Simulation summary

monoclinic Cu3In2YO6 (C2/m) | SOGGA (remark: doubtful) | mean electronic dielectric constant ε_∞ 5.417 | n_∞ (orientational average) 2.328
Sr2SiGeO6 (P21) | evGW@r2SCAN | computed VBM–CBM gap 7.33 eV
cubic InCu4Ca (F-43m), uniaxial strain ∥ [001]: +1.5% | PBEsol | DOS within ~0.2 eV of E_F 0.478 states/eV per atom | elastic strain energy 1.087 meV/atom | axial stress under uniaxial loading (tensile positive) 1.500 GPa
cubic SnZn (Pm-3m) | vdW-DF3-opt2 | ΔE_f 0.14 eV atom⁻¹
monoclinic Hg3Cd2STe4 (Cm), uniaxial strain ∥ [010]: -1.6% | Stillinger-Weber (force field) (remark: without LO-TO splitting) | highest phonon wavenumber at q = 0 (without LO–TO splitting) 331 cm⁻¹
Zr2MoAu (Fm-3m) | EAM (force field) | polycrystalline shear modulus in the Voigt-Reuss-Hill approximation 24.53 GPa | Young's modulus (Voigt–Reuss–Hill average) 69.86 GPa | elastic tensor component C11 155.7 GPa | elastic tensor component C12 151.5 GPa | elastic tensor component C44 71.96 GPa | Hill-averaged Poisson ratio 0.424
monoclinic AuBaO2 (C2/m) | r2SCAN+D4 | mean atomic volume 17.9 Å³/atom
orthorhombic Al2AgCuNi4 (Cmmm) | r2SCAN | mean atomic volume 12.0 Å³/atom
rhombohedral BN, uniaxial strain ∥ [11-20]: +1% | rev-vdW-DF2 | mean atomic volume 8.9 Å³/atom [experiment: unstrained BN (F-43m): volume 5.91 Å³/atom (diffraction)]
monoclinic Li3NaCs2F6 (C2) | r2SCAN+D3(BJ)-ATM | mean atomic volume 14.2 Å³/atom
monoclinic AlGa2InN2As2 (Pm), pressure: 6 GPa | LDA | DOS within ~0.2 eV of E_F 0.164 states/eV per atom
cubic ScGd3N (Pm-3m) | HSE06 | ΔE_f -0.54 eV atom⁻¹
trigonal CSn3 (P3m1) | PET-MAD-S 1.6 (machine-learned potential) (remark: without LO-TO splitting) | highest phonon wavenumber at q = 0 (without LO–TO splitting) 594 cm⁻¹
orthorhombic MnMo2W (Imm2) | LDA | computed VBM–CBM gap 0.00 eV
InAl2PAs2 (Imm2), at 2 GPa | r2SCAN | largest Al–ligand distance in the first coordination shell 2.442 Å | volumetric strain -2.530 %
cubic K2SCl6 (Fm-3m) | PBEsol | K_0 16 GPa
wurtzite SiGe | PBEsol on HSE06 bands with spin–orbit coupling (remark: doubtful: the k-mesh, or the interpolation on it, may be too coarse) | directionally averaged hole mobility at 300 K 5395 cm2/V·s | in-plane (ab) hole mobility at 300 K 6957 cm2/V·s | c-axis hole mobility at 300 K 2273 cm2/V·s
rhombohedral BeRb4P2 (R-3m) | PBEsol | conduction-band effective mass 0.29 m_e
Cs2BiSbN2 (Cm) | revTPSS (remark: doubtful: it includes the strain energy of another functional's geometry) | mixing energy relative to CsBiN and CsSbN in the C2/m structure -2.566 meV/atom
tetragonal PbSiN2 (I-42d), lattice fixed to that of CaSiN2 | HSE06 (remark: without LO-TO splitting) | highest phonon wavenumber at q = 0 (without LO–TO splitting) 1089 cm⁻¹
monoclinic PbCd2MgSSe3 (Pm) | HSE06 | mass per unit volume 5.171 g/cc | mean distance to the closest neighbouring atom 2.583 Å | length of lattice vector a 7.232 Å | unit-cell edge length b 4.379 Å | unit cell dimension c 7.972 Å | interaxial angle β in the conventional cell 112.7 degrees
α-BeO, uniaxial strain ∥ [11-20]: +1% | WC | computed VBM–CBM gap 7.43 eV [experiment: unstrained BeO (wurtzite, P63mc): band gap 10.6 eV]
rhombohedral Ta2MgC (R3m) | WC | DOS within ~0.2 eV of E_F 0.400 states/eV per atom | mean magnitude of the group velocity on the Fermi surface 2.944 10⁵ m/s
cubic InAgAuCa (F-43m) | HSE06 | lowest ω_opt(Γ) (< 0 if imaginary) 56.88 cm⁻¹
tetragonal Al6Cu2PtRu3 (I4mm) | PET-MAD-S 1.6 (machine-learned potential) | ΔE_f -0.70 eV atom⁻¹
cubic RhFe2 (Fd-3m) | r2SCAN+SOC | total magnetic moment per atom 2.16 μB/atom
cubic GaLaMgCa (F-43m) | PET-OMat-S (machine-learned potential) | lowest ω_opt(Γ) (< 0 if imaginary) 95.37 cm⁻¹
trigonal AlYO3 (P3m1), -2% equibiaxial strain in (0001) | DD-r2SCANH | computed VBM–CBM gap 5.88 eV
Mo3Ag (Pm-3n) | WC | computed VBM–CBM gap 0.00 eV
orthorhombic HfSnSi2O8 (Cmm2) | LDA | conduction-band effective mass 0.38 m_e
monoclinic Ca4TeSF4 (C2/m), lattice fixed to that of Ca4SeSF4 | r2SCAN+D3(BJ)-ATM | computed VBM–CBM gap 2.63 eV
Cs3RbAs4H4 (P1) | SOGGA11-X | computed VBM–CBM gap 2.57 eV